Calculated properties

| Crystal | Symmetry | System | Theory | Remark | E_vac − E_CBM [eV] | experiment |
|---|---|---|---|---|---|---|
| strontium magnesium tungstate (Sr2MgWO6) | I4/m | (100) face, 5.5 Å thick film | LDA | - | 2.48 | - |
| InGa2Al2As5 | Cm | (010) face, 8.2 Å thick film | PBE | - | 3.97 | - |
| CdHg4ZnSe6 | Cm | (010) face, 6.4 Å thick film | PBE+D3(BJ) | - | 4.11 | - |
| In2Ga2AlAs5 | R3m | (11-20) surface, 6.3 Å film | LDA | - | 4.78 | - |
| GeSiO4 | P21/c | (010) face, 4.3 Å thick film | LDA | - | 5.80 | - |
| chalcopyrite copper indium diselenide | - | (110) face, 4.1 Å thick film | PBE | - | 3.65 | CuInSe2 (chalcopyrite, I-42d): electron affinity 4.58 eV (300 K) |
| LiCuClBr | P3m1 | (11-20) face, 5.8 Å thick film | HSE06 | - | 2.36 | - |
| beta-bismuth(III) arsenate | - | (001) face, 5.9 Å thick film | HSE06@PBE | - | 4.40 | - |
| diamond cubic Si | Fd-3m | (111) surface, 6.3 Å film, hydrogen-capped | HSEsol | - | 3.30 | - |
| YAl3N4 | P3m1 | (11-20) surface, 6.5 Å film | PBEsol | - | 2.24 | - |
| demicheleite-(I) (bismuth sulfide iodide) | Pnma | (010) face, 8.4 Å thick film | PBEsol | - | 4.11 | BiSI (Pnma): electron affinity 4.3 eV (film, nanostructure, UPS ionisation energy minus optical gap) |
| Al2CO | P-6m2 | (11-20) surface, 8.6 Å film | r²SCAN | - | 2.52 | - |
| In2PSb | R3m | (11-20) face, 4.4 Å thick film | PBEsol | - | 3.63 | - |
| scandium sesquisulfide (Sc2S3) | C2/m | (010) face, 21.9 Å thick film | vdW-DF-cx | - | 4.24 | - |
| InAlS3 | Cm | two-dimensional structure, 1L | r²SCAN+D3(BJ) | doubtful | 5.16 | - |
| titania (TiO2) | P3221 | (10-11) face, 7.8 Å thick film | HSE06 | - | 3.90 | TiO2 (rutile, P42/mnm): electron affinity 4 eV (single crystal, vacuum-reduced n-type, derived using Au work function 4.9 eV, Au Schottky barrier height) |
| hexagonal sodium antimonide | - | (0001) face, 14.3 Å thick film | SCAN | - | 1.94 | Na3Sb (hexagonal, P63/mmc): electron affinity 2.5 eV (n-type) |
| LiBiCl4 | C2/m | sheet, 2 layers | PBE0@PBE | - | 3.96 | - |
| Na2HCl | R-3m | (11-20) surface, 5.6 Å film | HSE06@PBE | - | 1.33 | - |
| GaAlN2 | P3m1 | (11-20) face, 7.8 Å thick film | HSE06@PBE | - | 3.01 | - |
| Cd2Zn3S4Se | R3m | (11-20) face, 5.9 Å thick film | LDA | - | 4.08 | - |
| BaFe2PAs | I4mm | (100) face, 3.8 Å thick film | PBEsol | doubtful | 4.17 | - |
| MgZnTe2 | R3m | (11-20) surface, 6.6 Å film | PBEsol | - | 3.65 | - |
| Na2Li2TeSe | R3m | (11-20) face, 9.4 Å thick film | PBEsol | - | 2.22 | - |
| zincite (zinc(II) oxide) | - | (10-10) face, 5.6 Å thick film | PBEsol | - | 4.60 | electron affinity 4.6 eV (single crystal, (10-10) face, sputtered and annealed, extrapolated to time zero after annealing, ARUPS) |
| In2Ga4SeS5 | - | neutral point defect V_S (site 1 of 5) in a sheet, supercell of 36 atoms | r²SCAN+D3(BJ)-ATM | doubtful | 4.70 | - |
| InAl4As4Sb | Imm2 | (010) face, 8.2 Å thick film | LDA | - | 4.40 | - |
| hafnia (HfO2) | - | (100)-cut slab, around 8 Å in thickness | optB88-vdW | - | 3.35 | - |
| B1 lithium chloride | - | (001) face, 7.7 Å thick film | PBEsol | - | 1.19 | - |
| SnSSe | P3m1 | two-dimensional structure, 1L | rev-vdW-DF2 | doubtful | 5.59 | - |
| SnPbSeTe | P4/nmm | (100) surface, 4.4 Å film | LAK | - | 3.41 | - |
| CuPt-ordered GaAlAs2 | - | (11-20) face, 4.0 Å thick film | PBEsol | - | 3.78 | - |